Computed values

Na2MoO4 (Pnma) by PBEsol → computed VBM–CBM gap 4.5 eV [expt.: Na2MoO4 (Fd-3m): optical gap = 4.57 eV (absorption edge from [F(R)hv]^2 plot, UV-Vis diffuse reflectance)]
ScAlO₃ (scandium orthoaluminate) (R3c) by r²SCAN+rVV10 → computed VBM–CBM gap 5.2 eV
LuLaAs (I4/mmm) by r²SCAN+rVV10 → computed VBM–CBM gap 0.0 eV
BiBeSc₃ (Pm3̄m) by r²SCAN+rVV10 → computed VBM–CBM gap 0.0 eV
BaLiSb (P6₃/mmc) by HSE06 → computed VBM–CBM gap 1.3 eV
Ba3AgTaO6 (R-3c) by HSE06 → computed VBM–CBM gap 4.2 eV
AlGaS₃ (Cc) by HSE06 → computed VBM–CBM gap 3.5 eV
ThTeIF (P21/m) by HSE06 → computed VBM–CBM gap 2.5 eV
SbOCl (antimony chloride oxide) (P4/nmm) by HSE06 → computed VBM–CBM gap 2.7 eV
BiI₂O₆Cl (P3̄) by HSE06 → computed VBM–CBM gap 3.7 eV
GaZrSbO6 (P312) by r²SCAN → computed VBM–CBM gap 4.0 eV
ZrGeTe (P4/nmm) by PBEsol → computed VBM–CBM gap 0.0 eV [expt.: band gap = 0 eV (tetragonal ZrSiS-type (PbFCl-type), metallic, no gap)]
Mo₂ZrPbS₆ (P6₃/m) by r²SCAN → computed VBM–CBM gap 0.5 eV
IrOsCaSi₂ (I4̄m2) by r²SCAN → computed VBM–CBM gap 0.0 eV
diamond-cubic germanium (Fd3̄m) by HSE06 → computed VBM–CBM gap 0.8 eV
gudmundite (FeSbS) by HSE06 → computed VBM–CBM gap 1.4 eV
Sn₃ThN (R3̄m) by PBE → computed VBM–CBM gap 0.0 eV
CaSeO4 (I41/a) by r²SCAN+rVV10 → computed VBM–CBM gap 4.5 eV
CsSb₂Se₄ (P1̄) by r²SCAN+rVV10 → computed VBM–CBM gap 1.2 eV
TlGeS (P-3m1) by r²SCAN+rVV10 → computed VBM–CBM gap 0.2 eV
TiCaBr₆ (C2) by HSE06 → computed VBM–CBM gap 2.6 eV
K3BO3 (P21/c) by HSE06 → computed VBM–CBM gap 4.8 eV
Mg₄NaRb₃H₁₂ (Im3̄m) by r²SCAN → computed VBM–CBM gap 3.0 eV
CuSe3Br (Pmna) by HSE06+D3 → computed VBM–CBM gap 1.9 eV [expt.: CuSe3Br (phase not stated): optical gap = 2.0 eV (single crystal, 298 K, approximate value, spectral reflectance)]
Ruddlesden–Popper SnCs₂I₂Cl₂ by DD-r²SCANH with spin-orbit coupling → computed VBM–CBM gap 2.6 eV [expt.: band gap = 2.62 eV]
CsCl-type RhZr by r²SCAN+rVV10 → computed VBM–CBM gap 0.0 eV [expt.: RhZr (phase not stated): band gap = 0 eV (a metal, no gap)]
Be₉Te₆Se₂Br₂ (Pmm2) by DD-r²SCANH with spin-orbit coupling → computed VBM–CBM gap 2.8 eV
Li2ZnAl2O5 (C2/m) by DD-r²SCANH with spin-orbit coupling → computed VBM–CBM gap 8.0 eV
Hf₂CeO₆ (Pmmn) by r²SCAN+rVV10 → computed VBM–CBM gap 2.6 eV
orthorhombic germanium(II) sulfide (Pnma) by HSE06 → computed VBM–CBM gap 1.7 eV [expt.: band gap = 1.77 eV (298 K)]
PbHF₁₃As₂ (P2₁/c) by HSE06 → computed VBM–CBM gap 7.3 eV
brucite (MDH) by DD-r²SCANH → computed VBM–CBM gap 8.9 eV